Calculated properties

Hf2TaMoGe2 [Pmc2_1, No. 26] by MACE-MPA-0 (machine-learned potential) -> shear modulus (Hill average) 91.58 GPa, Young's modulus (Hill average) 234.8 GPa, highest zone-centre vibration of the computed cell 251.2 cm⁻¹, energy of mixing from HfMoGe and HfTaGe in the Pnma structure -9.714 meV/atom, Poisson's ratio (Hill average) 0.282, longitudinal speed of sound in a polycrystal 4.954 km/s
MnAgCuAl [F-43m] by LDA -> calculated band gap 0.00 eV
La2RhSn4 (110) surface [Amm2, No. 38], 8.1-Å-thick slab by r2SCAN+SOC -> calculated band gap 0.00 eV
Fe3InSn2 [Cmmm] by r2SCAN (remark: not the ground state) -> longitudinal speed of sound in a polycrystal 4.627 km/s, transverse speed of sound in a polycrystal 2.724 km/s, elastic Debye temperature 342.0 K
LiVSi2O6 [C2/c], (001) surface, 9.9 Å film by MVS -> net magnetic moment 0.20 μB per atom
TaNbMoMn [F-43m], (110) surface, 6.6 Å film by PBEsol -> density of states within about 0.2 eV of the Fermi level 1.102 states/eV per atom, spin polarisation near the Fermi level -6.64 %, largest spin moment on one atom 2.241 μB
SrPd3P [C2/m, No. 12] by WC -> density of states within about 0.4 eV of the Fermi level 0.420 states/eV per atom
CaAl2O4 [P2_1/m, No. 11], Re_{Al} (site 1 of 2), 1 out of 8 by GAM (remark: doubtful: it includes the strain energy of another functional's geometry) -> substitution energy 6.43 eV
HfZr3CN3 [Pm-3m], neutral N vacancy, 32-atom cell by r2SCAN+rVV10 -> density of states within about 0.4 eV of the Fermi level 0.301 states/eV per atom
AgCu2GaS4 [Pmn2_1, No. 31], neutral V_{Ga}, vs. pure elements, 32 atoms/cell by PBEsol -> formation energy 3.58 eV
In3AsSb2 [P3m1, No. 156], neutral V_{Sb} (site 2 of 4), 36-atom host supercell by r2SCAN -> mean outward shift of the defect site's first shell of neighbours -0.369 Å, largest shift of a host atom 0.582 Å
PdIn6 [P4/mmm, No. 123], neutral V_{In} (site 1 of 3), supercell of 28 atoms, under palladium-rich conditions by HSE06 (remark: doubtful: it includes the strain energy of another functional's geometry) -> formation energy 0.00 eV
Ag2CuNTe4 [P-421m] by r2SCAN -> formation energy 0.32 eV per atom
Ca2FeN2 (001) surface [C2/m, No. 12], 5.6-Å-thick slab by r2SCAN (remark: not the ground state; doubtful) -> surface energy 1.10 J/m²
ZrMoSi [Pnma] by vdW-DF-C09 -> density of states within about 0.4 eV of the Fermi level 0.482 states/eV per atom
chalcopyrite ZnGeP2 by HSE06 -> calculated band gap 1.96 eV [experiment: band gap 2.0 eV (single crystal, absorption edge and electroreflectance)]
Ba4N2F [R-3m, No. 166], As_{N}, 1 out of 8 by PBEsol -> density of states within about 0.4 eV of the Fermi level 0.295 states/eV per atom
InGa7TeSe7 [P3m1, No. 156], neutral In_{Ga} (site 4 of 7), 48-atom host supercell by r2SCAN-L -> calculated widest gap near the Fermi level 0.477 eV, calculated gap between filled and empty levels 0.477 eV
Nb2MoCN2 [P3m1], Pb substituting for Nb (next to 3 C and 3 N), 1 in 8 by r2SCAN -> lattice constant a 2.957 Å, lattice constant c 8.745 Å, mean distance from the doped site to its 6 nearest neighbours 2.444 Å, change in volume per atom 2.907 %
AlSCl [P2_1/m, No. 11], neutral Cl_{i}, 48-atom host supercell by RS-DDH (remark: doubtful) -> calculated widest gap near the Fermi level 3.800 eV, calculated gap between filled and empty levels 0.389 eV, net spin moment of the cell 1 μB, largest spin moment on one atom 0.220 μB
LaRhCuZn (11-20) surface [R3m, No. 160], 4.3-Å-thick slab by MS-PBEl (remark: doubtful) -> density of states within about 0.2 eV of the Fermi level 0.602 states/eV per atom
Al4NPAs2 [Pmm2, No. 25], O_{N}, 1 out of 4 by r2SCAN -> density of states within about 0.4 eV of the Fermi level 0.081 states/eV per atom
Pt3Cu5 [R-3m, No. 166] by r2SCAN -> lattice constant a 5.365 Å, lattice constant c 12.68 Å
Pb2SeO4F2 [C2/c, No. 15] by PBEsol -> transverse speed of sound in a polycrystal 1.536 km/s, elastic Debye temperature 209.3 K